According to B3LYP, CeCo3B2 (space group P6/mmm) has a spin contribution to the Ce magnetic moment of 0.96 Bohr magnetons and a spin contribution to the Co magnetic moment of 1.17 Bohr magnetons.
According to r2SCAN+rVV10, MAX-phase Ti₂AlN has a formation enthalpy of -1.33 eV atom⁻¹.
Experiment gives TiPtSn (F-43m) a volume of 19.48 Å³/atom (diffraction). At the revPBE level, half-Heusler TiPtSn shows a volume per atom of 20.4 Å^3/atom.
In the lab, HgTe (F-43m) shows a C44 of 20.4 GPa (single crystal, 290 K). At the RPBE level, zinc-blende mercury telluride shows an elastic modulus C33 of 38.0 GPa, an elastic modulus C44 of 18.1 GPa and an elastic modulus C66 of 18.1 GPa.
In experiments on HoRh (Pm-3m), the volume is 19.44 Å³/atom (diffraction). At the HSE06 level, HoRh (space group Pm3̄m) shows a volume per atom of 19.4 Å^3/atom.
Experiment gives CePO4 (P21/c) b = 7.016 Å (diffraction, on the paper's own axes). According to r2SCAN, monoclinic cerium phosphate has a cell length a of 6.475 Å, a unit cell dimension b of 7.045 Å, a unit-cell edge length c of 8.216 Å and a β of 126.25 degrees.
At the revPBE+D3 level, Ti₂AlC MAX phase (space group P6₃/mmc) (remark: the same as without the splitting, since it is a metal in revPBE+D3) shows a frequency of the highest optical mode at Γ with LO–TO splitting of 675 cm⁻¹.
In the lab, PbSiO3 (P2/c) shows a volume of 14.93 Å³/atom (diffraction). At the rev-vdW-DF2 level, PbSiO3 (space group P2/c) shows a volume per atom of 15.0 Å^3/atom.
Measurements on MgCr2O4 (Fd-3m) find a = 8.32 Å (H1_1 (spinel type), diffraction). According to r2SCAN+U, MgCr2O4 (space group Fd-3m) has a cell length a of 8.346 Å.
Measurements on Re (P63/mmc) find a Debye temperature of 429 K. According to HSE06+D3, hcp Re (space group P63/mmc) has a Debye characteristic temperature of 428 K.
When HgSe (F-43m) is measured, the zone-centre TO phonon is 121 cm⁻¹ (cubic). At the B3LYP level, zinc-blende mercury selenide (space group F4̄3m) shows a Γ-point TO mode frequency of 105 cm⁻¹.
As measured, Pt2Al3 (P-3m1) has a = 4.209 Å (hexagonal). According to MS2, Pt₂Al₃ (space group P3̄m1) has a cell length a of 4.204 Å and a unit-cell edge length c of 5.175 Å.